Compound  Space group  Case  Method  Remark  Static permittivity  measured
Cd2 Mg1 S2 Se1  Imm2  -  DFT-PBEsol  -  8.9  -
LiSb3O4Br2  Amm2  -  DFT-PBEsol  -  37.9  -
Ga2 Te3  I41md  -  DFT-r2SCAN  -  9.3  -
Hf2 Lu2 O7  C2/m  -  r2SCAN+D3(BJ)-ATM  -  9.7  -
Hf1 O8 Sn3  P-4m2  -  DFT-r2SCAN  -  9.5  -
Sn3NO4F3  R3  -  DFT-r2SCAN  -  13.5  -
Mg1 Se1  P42/mnm  -  DFT-PBEsol  -  7.0  -
chalcopyrite CuAlSe2  -  +2% biaxial strain in the (100) plane  DFT-r2SCAN  -  9.0  unstrained CuAlSe2 (I-42d): static permittivity 8.28 (in the basal plane, polarised infrared reflectivity)
Cl2 H1 K1  R-3m  -  DFT-r2SCAN  -  9.3  -
O1 Sb2 Sr4  I4mm  +2.4% biaxial strain in the (001) plane, other dimensions held  DFT-r2SCAN  -  27.6  -
Al4 As2 N1 Sb1  I-42m  at 0.5 GPa  DFT-r2SCAN  -  12.4  -
C7 Ge1 Si6  I-4m2  -  DFT-PBEsol  doubtful  10.5  -
Ag3 Na1 Te4 Zr1  P-43m  -  DFT-r2SCAN  -  7.3  -
As1 B2 K6 Sb3  P1  -  DFT-PBEsol  -  10.6  -
As1 Br6 Cs1 Li2  R-3  -  DFT-r2SCAN  -  11.2  -
beta-Al2TiO5  -  +1.5% biaxial strain in the (100) plane, other dimensions held  DFT-PBEsol  -  17.0  -